Simulation summary

BeAl2SiO6 [#2]; r²SCAN; G 140 GPa; Young's modulus of elasticity 344 GPa
gamma-PtBi2; phonons alone in r2SCAN, at 300 K; electronic mean free path ℓ at T = 300 K calculated with r²SCAN 6.4 nm
Cs2MgH2F2 [#139]; HSE; net magnetic moment μ 0.00 μ_B/atom
Rb3Po4O12 [#229]; r²SCAN; average volume per atom 15.8 Å^3/atom
HfV3O8 [#29]; r2SCAN+U; G 90 GPa; Young's modulus of elasticity 236 GPa
YAlSe2S [Pnma]; r2SCAN+rVV10; theoretical minimum direct band gap 2.24 eV
chalcopyrite MgSnAs2 (110) surface; r2SCAN+rVV10; ionization potential 5.43 eV
NaLi2Ga [#225]; r²SCAN; K0 24 GPa
chalcopyrite AgAlSe2 [I-42d]; HSE; theoretical bandgap energy 2.34 eV [experiment: band gap 2.55 eV]
K2MgCl4 [#62], temperature: 300; Boltzmann equation in PET-MAD, on a structure that the potential relaxed and DFT didn't; direction-averaged lattice thermal conductivity at 300 K from the phonon BTE with a machine-learning interatomic potential 0.77 W m⁻¹ K⁻¹; lattice thermal conductivity along the most conductive direction at 300 K from the Boltzmann transport equation with a machine-learned potential 1.05 W m⁻¹ K⁻¹; phonon thermal conductivity κph in the direction where it is lowest, from the Boltzmann equation with an ML potential at 300 K 0.54 W m⁻¹ K⁻¹; κL anisotropy (max/min) at 300 K from the phonon BTE with an ML potential 1.95; direction-averaged LTC in the isotopically pure limit at 300 K (MLP-based phonon BTE) 0.78 W m⁻¹ K⁻¹; phonon ⟨Γ/ω⟩ at 300 K (MLIP, BTE) 5.72 %
SnGeSeS (001) surface [#26]; r2SCAN+rVV10; specific surface energy 0.30 J m-2
LaGd3O6 [Ia-3], temperature: 300; Boltzmann equation in PET-OMat, on a structure that the potential relaxed and DFT didn't; wave-like tunneling fraction of κL at 300 K from the Boltzmann transport equation with a machine learning potential 9.65 %; fractional four-phonon scattering rate Γ4/Γ_tot of heat-carrying phonons at 300 K from the Boltzmann transport equation (BTE) using an ML interatomic potential 2.6 %; thermal-conductivity-weighted median phonon mean free path at 300 K from the BTE with a machine-learning interatomic potential 95.0 nm; phonon thermal conductivity along a at 300 K from the BTE with MLIP force constants 6.62 W m⁻¹ K⁻¹; κL along b at 300 K (BTE, MLIP) 6.62 W m⁻¹ K⁻¹; c-axis phonon thermal conductivity κph at T = 300 K (Boltzmann transport equation, MLFF) 6.62 W m⁻¹ K⁻¹
La4ThPo5 (130) surface [#87]; r²SCAN; electron work function 2.62 eV
Co3TiO8 (101) surface [#14]; r²SCAN; electron work function 7.24 eV
ordered Hf0.5Zr0.5Se [#187]; r2SCAN+rVV10; heat of formation -1.49 eV atom⁻¹
PtAu4 (107) surface [#139]; r²SCAN; electron work function 5.26 eV
Lu3ZrN4 [#12]; G0W0@r2SCAN; inelastic lifetime τ of 2 eV electrons in the G0W0 approximation 5.4 fs; single-shot GW inelastic MFP of excited electrons at 2 eV 2.8 nm; single-shot GW inelastic MFP of excited electrons at 5 eV 0.8 nm
half-Heusler ZrNiBi; Ziman's formula (on r2SCAN's electron-phonon coupling, with PBEsol's spin-orbit correction); phonon-limited TCR at 300 K (r2SCAN, including any SOC correction) 0.347 % per K
LuYMgS4 [#74]; time-dependent r2SCAN; energy of the dominant peak in the electron energy-loss spectrum from time-dependent DFT 18.2 eV
ZrI2 [#194], temperature: 600, bands: hse06, carriers: electrons, doping: 19; phonons at Γ and the response to a field (r2SCAN+D4); total (electronic + ionic) dielectric constant passed to AMSET 11.3; effective polar optical phonon energy 28 meV
DyGaAl [#194]; r²SCAN (remark: 4f levels left out); theoretical bandgap energy 0.00 eV
RbBa2TiO4F [#140]; r²SCAN; mass density 5.02 g/cm3; formation energy ΔEcp relative to the most competing phases 12 meV/atom; atomisation energy per atom 5.59 eV atom⁻¹
CuSbTe2 [#12]; r2SCAN+rVV10; heat of formation -0.08 eV atom⁻¹
CoAsS [Pmn21]; r²SCAN; K0 141 GPa